## Sn3PbGe4Si4 (P1)
vdW-DF-C09 results
V/N: 26.4 Å³ per atom

## TiGaO3 (R3c)
MACE-MPA-0 (machine-learned potential) results
V/N: 10.6 Å³ per atom

## alpha-gallium oxide (#167)
MACE-MPA-0+D3(BJ) (machine-learned potential) results
V/N: 9.8 Å³ per atom
experiment: Ga2O3 (C2/m): volume 10.44 Å³/atom (273 K, diffraction)

## MgZnGa4O8 (#216)
MACE-MPA-0 (machine-learned potential) results
V/N: 10.8 Å³ per atom

## Sn2Si2SO7 (#8)
r2SCAN meta-GGA results
V/N: 12.8 Å³ per atom

## Cs2LiSbIBr5 (#8)
GGA-PBE results
V/N: 40.3 Å³ per atom

## Ni2Cu2Al3 (#12)
GGA-PBE results
V/N: 12.6 Å³ per atom

## holmium nitride (#225)
MACE-MPA-0 (machine-learned potential) results
V/N: 14.5 Å³ per atom
experiment: volume 14.47 Å³/atom (diffraction)

## LaPd2Si2 (#139)
GGA-PBE results
V/N: 18.5 Å³ per atom

## zinc-blende Si0.5Ge0.5
GFN1-xTB (tight binding) results
V/N: 23.1 Å³ per atom

## Sn2GeSi9 (#157)
r2SCAN meta-GGA results
V/N: 22.5 Å³ per atom

## CsRbHfF6 (#156)
PET-MAD-S 1.6 (machine-learned potential) results
V/N: 18.3 Å³ per atom

## BaNCSCl (#11)
optB88-vdW results
V/N: 23.2 Å³ per atom
experiment: volume 23.32 Å³/atom (diffraction)

## Sb4Se3S3 (C2/m)
PBE+D3(BJ) results
V/N: 25.0 Å³ per atom

## strontium magnesium fluoride (#123)
r2SCAN meta-GGA results
V/N: 13.0 Å³ per atom
experiment: SrMgF4 (P21): volume 13.31 Å³/atom (298 K, diffraction)

## MgGeTiSnO6 (#146)
r2SCAN meta-GGA results
V/N: 11.8 Å³ per atom

## AlB2-type MgB2 (P6/mmm)
GGA-PBE results
V/N: 9.6 Å³ per atom
experiment: volume 9.68 Å³/atom (diffraction)

## MgSnP2 (#122)
GGA-PBE results
V/N: 25.5 Å³ per atom

## Si5C (#44)
PET-OMat-S (machine-learned potential) results
V/N: 16.5 Å³ per atom

## Sn3SeTe2 (#164)
GGA-PBEsol results
V/N: 29.2 Å³ per atom

## VCr2Ta3C6 (#143)
PET-OMat-S (machine-learned potential) results
V/N: 10.7 Å³ per atom

## ordered Zr0.5Ti0.5C (#59)
PET-OMAD-S (machine-learned potential) results
V/N: 11.3 Å³ per atom

## Al4AsP3 (Pm-3m)
PET-OMat-S (machine-learned potential) results
V/N: 17.0 Å³ per atom

## ordered In0.25Ga0.75P (#8)
GGA-PBE results
V/N: 22.2 Å³ per atom